Simulation summary

r²SCAN gives ordered Sn₀.₅Si₆.₅Pb in No. 111 a modulus of rigidity (Hill average) of 52.12 GPa, a Hill-averaged Young's modulus of 128.0 GPa, an elastic stiffness coefficient c11 of 130.5 GPa, an elastic stiffness coefficient c12 of 52.78 GPa, an elastic stiffness coefficient c13 of 51.94 GPa and an elastic stiffness coefficient c33 of 132.3 GPa. GW (G₀W₀@r2SCAN) gives ScSb₃Se₄Te₂ in No. 8 (-3% [010] uniaxial strain, lateral dimensions fixed) a computed bandgap of 0.9 eV. r²SCAN predicts that La2MnCuSi4 in Amm2 has a ΔH_f of -0.6 eV per atom. rVV10 predicts that C6N4 in Pm-3m has a mean atomic volume of 7 Å³/atom. LDA gives CoCu in No. 164 a net spin moment of 0.7 μ_B/atom. MACE-MPA-0 (machine-learned potential) gives Ti₅Ga₂C₃ in No. 166 an elastic stiffness coefficient c44 of 108.5 GPa, a polycrystalline Poisson's ratio ν (Hill average) of 0.221, a polycrystalline longitudinal elastic wave velocity v_l of 7.532 km/s, an aggregate shear-wave velocity V_S of 4.510 km/s and a Debye characteristic temperature from elastic data of 632.0 K. rev-vdW-DF2 predicts that ZrPtS4 in P2/m has a mean atomic volume of 20 Å³/atom. r²SCAN gives TaCoAg in No. 63 (uniaxial strain ε = -1.6% along [010]) a d_max from Ag to its first coordination shell of 3.217 Å and a mean transverse strain ε_trans of 0.390 %. PBEsol predicts that InFeIr₂ in No. 225 (remark: without LO-TO splitting) has a highest-frequency Γ mode without LO–TO splitting of 208 cm⁻¹. r²SCAN predicts that VNiAs in Pnma (+3% uniaxial strain along [100]) has a d_max from As to its first coordination shell of 2.648 Å and a mean transverse strain ε_trans of -0.841 %. PBEsol predicts that Ca2Cu2ZnO2S2 in I4/mmm (-3% biaxial strain in the (100) plane) has a mean atomic volume of 14 Å³/atom. Stillinger-Weber (force field) gives Cd₃Zn₅S₆Se₂ in No. 156 an elastic stiffness coefficient c44 of 30.86 GPa, a polycrystalline Poisson's ratio ν (Hill average) of 0.303, a polycrystalline longitudinal elastic wave velocity v_l of 5.142 km/s, an aggregate shear-wave velocity V_S of 2.732 km/s and a Debye characteristic temperature from elastic data of 323.1 K. r²SCAN predicts that NbN in No. 109 has a bulk elastic modulus of 332 GPa. In experiments on NbN (hexagonal epsilon-NbN, P63/mmc), the bulk modulus is 373.3 GPa (ceramic, 300 K, ultrasonic interferometry). DD-RSH-CAM gives MgC₂ in No. 136 (biaxially strained by +0.8% in the (001) plane) a computed bandgap of 4.8 eV. AM05 predicts that Cd₆S₂SeTe₃ in No. 8 (biaxially strained by -1% in the (001) plane) has a harmonic mean of the directional hole effective masses of 0.162 m0, a strain energy of 1.050 meV/atom and a mean biaxial stress (tension positive) of -0.552 GPa. revTPSS gives Ru2NiAl in Fm-3m (-0.5% biaxial strain in the (001) plane) a DOS within ~0.2 eV of E_F of 1.124 states/eV per atom and an avg. Fermi velocity v_F of 2.739 10⁵ m/s.